Computed values

- rhombohedral Ge3Se4 in R-3m: r2SCAN+rVV10 volume 22.2 Å³ per atom
- orthorhombic V2HfO6 in Pbcn: HSE06 volume 10.2 Å³ per atom
- n = 2 Ruddlesden–Popper Ti2Sr3O7, spin-paired calculation: r²SCAN volume 12.9 Å³ per atom [observed: Ti2Sr3O7 (I4/mmm): volume = 12.92 Å³/atom (diffraction)]
- Zn2Mn2Nb2O9 in P-3c1: r²SCAN volume 11.2 Å³ per atom [observed: Zn2Mn2Nb2O9 (P3c1): volume = 11.46 Å³/atom (diffraction)]
- orthorhombic VSCl in Pmmn: r2SCAN+D4 volume 20.2 Å³ per atom
- hexagonal Co2Eu2I in P63/mmc: r²SCAN volume 25.5 Å³ per atom
- tetragonal Pd31IrLa16B32C16 in I-42m: r²SCAN volume 13.4 Å³ per atom
- hexagonal InCdMg6 in P-6m2: r²SCAN volume 21.8 Å³ per atom